DFT results

With HSE06, we obtain for monoclinic Ba₂Bi₃ [C2/m] a V/N of 39 Å3/atom. When Ba2Bi3 (Immm) is measured, the volume is 38.43 Å³/atom (293 K, diffraction).